Calculations on Mo5GeSi4 (space group P4/mmm) with DFT-PBEsol yield a bulk modulus of 220 GPa.

With HSEsol, we obtain for cubic Pd7Sn (space group Fm-3m, cubic) a bulk modulus of 193 GPa.

Calculations on monoclinic CdPb5Se6 (space group C2/m, monoclinic) with DFT-r2SCAN yield a bulk modulus of 51 GPa.

Calculations on orthorhombic AlGeSiZr2 (space group Imm2, orthorhombic) with DFT-HSE06 yield a bulk modulus of 134 GPa.

With DFT-PBEsol, we obtain for tetragonal AlGaTaZn (space group I-4m2, tetragonal) a bulk modulus of 138 GPa.

Calculations on monoclinic La3O10Pd4Y (space group Pm, monoclinic) with DFT-PBEsol yield a bulk modulus of 147 GPa.

Calculations on tetragonal NiRh3Zr8 (space group P422, tetragonal) with DFT-PBEsol yield a bulk modulus of 138 GPa.

With MACE-MPA-0 (machine-learned potential), we obtain for Co4RuWSi4 (space group Cmmm) a bulk modulus of 209 GPa.

With DFT-PBEsol, we obtain for monoclinic ordered GeTe0.5Se0.5 (space group Pm, monoclinic) a bulk modulus of 43 GPa. Experiment gives GeTe0.5Se0.5 (alloy, R3m) a bulk modulus of 43 GPa (synchrotron powder XRD in a diamond anvil cell).

Calculations on triclinic Ag2Cs2HfSSe3 (space group P1, triclinic) with DFT-PBEsol yield a bulk modulus of 25 GPa.

With DFT-HSE06, we obtain for tetragonal GeSiTi2Zr2 (space group P4mm, tetragonal) a bulk modulus of 141 GPa.

With DFT-PBEsol, we obtain for tetragonal InLuN4Sc2 (space group P4/mmm, tetragonal) a bulk modulus of 195 GPa.